{"compound": "K2PbZrSe4", "space_group": "P2/m", "system": "Cl(Se) (6-fold site), 1 in 16", "method": "PBEsol", "substitutional energy [eV]": -0.53}
{"compound": "BaMgCuAs2", "space_group": "I-4m2", "method": "BEEF-vdW", "near-Fermi-level density of states (DOS, window half-width ≈ 0.4 eV) [states/eV per atom]": 0.484}
{"compound": "MgScRhZn", "space_group": "F-43m", "system": "(110) surface, 11.3 Å film", "method": "BEEF-vdW", "electron work function [eV]": 3.99}
{"compound": "Ti3Sb", "space_group": "Pm-3m", "system": "(111) surface, 7.1 Å film", "method": "rMS-RPBEl", "electron work function [eV]": 3.85}
{"compound": "Hf3Pt4Si4", "space_group": "C2/m", "system": "As(Si) (next to 3 Hf and 6 Pt), 1 in 12", "method": "rev-vdW-DF2", "near-Fermi-level density of states (DOS, window half-width ≈ 0.4 eV) [states/eV per atom]": 0.336}
{"compound": "LaTaGe", "space_group": "P4/nmm", "system": "(100) surface, 6.1 Å film", "method": "r2SCAN+SOC", "remark": "doubtful: it includes the strain energy of another functional's geometry", "γ_surf [J/m2]": 1.61}
{"compound": "Hf2SSe3", "system": "neutral V(Hf) (site 3 of 3) in a sheet, 36-atom cell", "method": "PBEsol", "remark": "doubtful", "electron work function [eV]": 5.99}
{"compound": "BaMgSi", "space_group": "Pnma", "system": "(010) surface, 9.5 Å film", "method": "LDA", "CBM depth below vacuum [eV]": 2.96}
{"compound": "Sr2MgGa7", "space_group": "P-4m2", "system": "neutral V(Ga) (site 2 of 5), 30-atom cell, from the pure elements", "method": "PET-OMat-S (machine-learned potential)", "E_f [eV]": 0.75}
{"compound": "SrCaSi", "space_group": "P-62m", "method": "GAM", "average volume per atom [Å3/atom]": 30.5, "observed": "SrCaSi (Pnma): volume 30.63 Å³/atom (diffraction)"}
{"compound": "W3Ge", "space_group": "Pm-3n", "system": "neutral W vacancy, 32-atom cell, W-rich", "method": "HSE06", "remark": "doubtful: it includes the strain energy of another functional's geometry", "E_f [eV]": 1.27}
{"compound": "HfAsO4F", "space_group": "C2/m", "system": "neutral F vacancy, 28-atom cell, from the pure elements", "method": "r2SCAN+D3(BJ)", "remark": "doubtful: it includes the strain energy of another functional's geometry", "E_f [eV]": 5.28}
{"compound": "Cu2HgSnS3Se", "space_group": "Cm", "system": "I(Se), 1 in 4", "method": "HSE06", "calculated max. energy gap near E_F [eV]": 0.445, "calculated E_gap (HOMO-LUMO) [eV]": 0.000}
{"compound": "BaCuBi", "space_group": "P63/mmc", "system": "neutral V(Ba), 24-atom cell, from the pure elements", "method": "PBEsol+D3(BJ)+SOC", "remark": "doubtful: it includes the strain energy of another functional's geometry", "E_f [eV]": 4.00}
{"compound": "AuSn2Sb", "space_group": "R3m", "system": "neutral V(Au), 28-atom cell", "method": "PBEsol", "near-Fermi-level density of states (DOS, window half-width ≈ 0.4 eV) [states/eV per atom]": 0.506}
{"compound": "Mg4Pt2Ag", "space_group": "R-3m", "system": "(10-11) surface, 11.5 Å film", "method": "LDA+SOC", "electron work function [eV]": 3.69}
{"compound": "SiN2", "space_group": "Pa-3", "system": "(001) surface, 8.9 Å film", "method": "HSE06", "mean NN distance [angstrom]": 1.586, "vertical distance between the film's topmost and bottommost nuclei [angstrom]": 7.499, "minimum interatomic distance [angstrom]": 1.448}
{"compound": "CoNi2Cu3Al6", "space_group": "Cmmm", "method": "MACE-MPA-0 (machine-learned potential)", "formation energy per atom [eV atom⁻¹]": -0.43}
{"compound": "Y2Cu2O5", "space_group": "C2/m", "method": "PBEsol", "Θ_D (elastic) [K]": 461.0}
{"compound": "aluminium trichloride (AlCl3)", "space_group": "R-3", "method": "LDA", "remark": "doubtful: it includes the strain energy of another functional's geometry", "formation energy per atom [eV atom⁻¹]": -1.79, "observed": "AlCl3 (C2/m): formation enthalpy -694 kJ/mol, or -1.8 eV/atom (298 K)"}
{"compound": "Y3Ni2Si2", "space_group": "Immm", "system": "(010) surface, 4.1 Å film", "method": "LDA", "electron work function [eV]": 3.36}
{"compound": "SiSn", "space_group": "Pnnm", "system": "(010) surface, 12.7 Å film, hydrogen-capped", "method": "mBEEF", "calculated direct band gap [eV]": 1.392}
{"compound": "CdGa4Bi4S", "space_group": "Cm", "system": "neutral Li interstitial, 30-atom cell, from the pure elements", "method": "PET-OMat-S (machine-learned potential)", "E_f [eV]": -0.62}
{"compound": "MgPdF4", "space_group": "Cmmm", "method": "SevenNet-l3i5 (machine-learned potential)", "remark": "doubtful: it relaxed to a cell whose proportions differ from the given one's by over 8%", "softest optical mode frequency at q = 0 (negative if unstable) [cm^-1]": 42.23}
{"compound": "PdPtNi3", "space_group": "Pm", "method": "HSE06", "remark": "doubtful: the cells may be in different spin or electronic states, so their differences needn't come from the stated change", "near-Fermi-level density of states (DOS, window half-width ≈ 0.4 eV) [states/eV per atom]": 0.305, "spin polarisation in the vicinity of the Fermi level [%]": -22.55, "highest spin moment of any atom [μ_B]": 1.318}
{"compound": "YScAs", "space_group": "P4/nmm", "system": "(100) surface, 12.2 Å film", "method": "r2SCAN+SOC", "γ_surf [J/m2]": 1.27}
{"compound": "Mg4Ag5Bi", "space_group": "P4/mmm", "system": "Pb(Bi), 1 in 4", "method": "r2SCAN", "lattice parameter along the a axis [angstrom]": 3.373, "change in average atomic volume [%]": -0.153}
{"compound": "Ga4NP2Sb", "space_group": "Pmm2", "system": "neutral V(Sb), 32-atom cell", "method": "r2SCAN", "average nearest-neighbor outward relaxation at the defect site [angstrom]": -0.410, "maximum host-atom displacement [angstrom]": 0.549}
{"compound": "monoclinic magnesium wolframate", "system": "Mn(W), 1 in 4", "method": "HSE06", "calculated max. energy gap near E_F [eV]": 1.816, "calculated E_gap (HOMO-LUMO) [eV]": 1.765, "net magnetic moment of the simulation cell (spin only) [μ_B]": 1, "highest spin moment of any atom [μ_B]": 2.015, "observed": "undoped MgWO4 (wolframite, P2/c): band gap 4.06 eV (direct, optical absorption)"}
{"compound": "Sc9Al3N2", "space_group": "P-3m1", "system": "Cd substituting for Al (site 2 of 2), 1 in 6", "method": "PBEsol", "near-Fermi-level density of states (DOS, window half-width ≈ 0.4 eV) [states/eV per atom]": 0.726}
{"compound": "Mg2Sc2Au3Zn", "space_group": "P-4m2", "system": "neutral V(Au) (site 3 of 3), 32-atom cell", "method": "BEEF-vdW", "near-Fermi-level density of states (DOS, window half-width ≈ 0.4 eV) [states/eV per atom]": 0.562}
{"compound": "Hf2ZrNi3Ga3", "space_group": "Amm2", "method": "PET-OMat-S (machine-learned potential)", "shear modulus (VRH average) [GPa]": 62.44, "modulus of elasticity (Hill average) [GPa]": 163.3, "highest zone-center phonon frequency of the computed cell [cm^-1]": 243.6, "E_mix (ref. HfNiGa and ZrNiGa, both P-62m) [meV atom⁻¹]": 0.028, "Poisson's ratio from the Hill-averaged bulk and shear moduli": 0.308, "polycrystalline longitudinal sound velocity [km/s]": 4.772}